Calculated properties

| formula | space group | case | method | remark | result | experiment |
|---|---|---|---|---|---|---|
| Ir1 Mg4 Zn1 | No. 87 | Au_Ir, sublattice concentration 1/10 | r2SCAN | - | cell parameter a 6.484 Å; unit cell dimension c 10.98 Å; doped-site bond distance d_avg, averaged over the 10 nearest neighbours 2.768 Å; relative change in mean atomic volume 0.576 % | - |
| C6 Nb5 Ta1 | No. 164 | S_C (site 3 of 3), sublattice concentration 1/24 | r2SCAN | - | cell parameter a 3.185 Å; unit cell dimension c 15.63 Å; doped-site bond distance d_avg, averaged over the 6 nearest neighbours 2.485 Å; relative change in mean atomic volume 1.943 % | - |
| Ag1 Ga1 Te2 | No. 122 | Ta_Ag, sublattice concentration 1/8 | r2SCAN | - | cell parameter a 6.346 Å; unit cell dimension c 12.33 Å; doped-site bond distance d_avg, averaged over the 4 nearest neighbours 2.663 Å; relative change in mean atomic volume 1.105 % | - |
| CsLiCdO2 | P-1 | - | HSE06 | - | cell parameter a 3.678 Å; b-axis length 6.052 Å; unit cell dimension c 8.430 Å; mass density 5.391 g/cc; avg. NN distance rNN 2.256 Å; separation of the closest pair of atoms 1.974 Å | - |
| Y3ScO6 | R-3 | Na substituting for Sc (site 1 of 2), 1 in 4 | r2SCAN | - | cell parameter a 9.470 Å; unit cell dimension c 11.01 Å; doped-site bond distance d_avg, averaged over the 6 nearest neighbours 2.263 Å; relative change in mean atomic volume 1.067 % | - |
| Mn4CoNi15 | P4/mmm | - | r2SCAN | - | cell parameter a 3.534 Å; unit cell dimension c 17.73 Å | - |
| Al3 Rh2 | No. 164 | - | r2SCAN | - | cell parameter a 4.160 Å; unit cell dimension c 5.094 Å; mass density 6.237 g/cc; avg. NN distance rNN 2.500 Å; separation of the closest pair of atoms 2.492 Å | - |
| Al2 C1 S1 | No. 122 | - | HSE06 | - | cell parameter a 5.011 Å; unit cell dimension c 9.669 Å; mass density 2.682 g/cc; avg. NN distance rNN 2.059 Å; separation of the closest pair of atoms 1.951 Å | - |
| Mg3 Pb4 S3 Se4 | No. 160 | - | HSE06 | - | cell parameter a 4.053 Å; unit cell dimension c 71.41 Å | - |
| serrabrancaite (H2MnPO5) | - | S_O (next to 1 P), sublattice concentration 1/20 | HSE06 | not the ground state | cell parameter a 6.905 Å; b-axis length 7.675 Å; unit cell dimension c 7.561 Å; average nearest-neighbor distance at the doped site 2.015 Å; relative change in mean atomic volume 3.400 % | - |
| Sn3 Sr2 Zn5 | No. 35 | Ca_Sr (next to 4 Sn and 12 Zn), sublattice concentration 1/6 | r2SCAN | - | cell parameter a 6.298 Å; b-axis length 6.307 Å; unit cell dimension c 11.59 Å; doped-site bond distance d_avg, averaged over the 16 nearest neighbours 3.478 Å; relative change in mean atomic volume -0.920 % | - |
| S3 Sc1 U1 | No. 63 | - | PBEsol | - | cell parameter a 3.650 Å; b-axis length 11.99 Å; unit cell dimension c 8.968 Å | a = 3.75, b = 12.11, c = 9.18 Å (single crystal, 100 K, single-crystal X-ray diffraction, on the paper's own axes) |
| Al17 Si36 Sn1 Sr18 | No. 160 | - | r2SCAN | - | cell parameter a 12.39 Å; unit cell dimension c 37.36 Å | - |
| Cu3 Pt1 | No. 221 | Ta_Pt, sublattice concentration 1/8 | r2SCAN | - | cell parameter a 3.695 Å; doped-site bond distance d_avg, averaged over the 12 nearest neighbours 2.620 Å; relative change in mean atomic volume 0.664 % | - |
| Cl4 Fr2 Mn1 | No. 139 | Te_Cl (next to 1 Mn), sublattice concentration 1/16 | HSE06 | - | cell parameter a 5.268 Å; unit cell dimension c 17.59 Å; average nearest-neighbor distance at the doped site 2.806 Å; relative change in mean atomic volume 3.280 % | - |
| Ge7 Sn5 | No. 115 | B_Ge (site 4 of 4), sublattice concentration 1/14 | r2SCAN | - | cell parameter a 4.195 Å; unit cell dimension c 18.19 Å; doped-site bond distance d_avg, averaged over the 4 nearest neighbours 2.313 Å; relative change in mean atomic volume -4.069 % | - |
| wurtzite InN | No. 186 | Cr_In, sublattice concentration 1/24 | r2SCAN | - | cell parameter a 3.533 Å; unit cell dimension c 5.709 Å; doped-site bond distance d_avg, averaged over the 4 nearest neighbours 1.903 Å; relative change in mean atomic volume -1.054 % | - |
| MgCo2V2O8 | C2/m | - | r2SCAN | - | cell parameter a 9.888 Å; b-axis length 5.909 Å; unit cell dimension c 5.762 Å | - |
| O7 Sn2 Sr3 | No. 63 | Ca_Sr (8-fold site), sublattice concentration 1/6 | r2SCAN | - | cell parameter a 20.34 Å; b-axis length 5.791 Å; unit cell dimension c 5.712 Å; doped-site bond distance d_avg, averaged over the 8 nearest neighbours 2.653 Å; relative change in mean atomic volume -1.272 % | - |
| Ge2 Hf2 Nb1 Ta1 | No. 71 | Ti_Hf, sublattice concentration 1/10 | r2SCAN | - | cell parameter a 3.818 Å; b-axis length 3.871 Å; unit cell dimension c 14.71 Å; doped-site bond distance d_avg, averaged over the 5 nearest neighbours 2.738 Å; relative change in mean atomic volume -0.607 % | - |
| Al1 La3 Mg1 S7 | No. 173 | Sb_S (site 3 of 3), sublattice concentration 1/14 | r2SCAN | - | cell parameter a 10.33 Å; unit cell dimension c 6.199 Å; average nearest-neighbor distance at the doped site 2.684 Å; relative change in mean atomic volume 1.788 % | - |
| Al4 Cu3 Ru1 | No. 123 | Ga_Al, sublattice concentration 1/16 | r2SCAN | - | cell parameter a 4.166 Å; unit cell dimension c 5.987 Å; doped-site bond distance d_avg, averaged over the 8 nearest neighbours 2.572 Å; relative change in mean atomic volume 0.110 % | - |
| F5 Pd2 | No. 2 | O_F (site 2 of 3), sublattice concentration 1/20 | PBEsol | - | cell parameter a 4.991 Å; b-axis length 5.836 Å; unit cell dimension c 7.005 Å; doped-site bond distance d_avg, averaged over the 2 nearest neighbours 1.878 Å; relative change in mean atomic volume -1.203 % | - |
| Bi3 Cs1 Mg4 | No. 123 | In_Mg, sublattice concentration 1/16 | r2SCAN | - | cell parameter a 4.858 Å; unit cell dimension c 11.62 Å; relative change in mean atomic volume 0.955 % | - |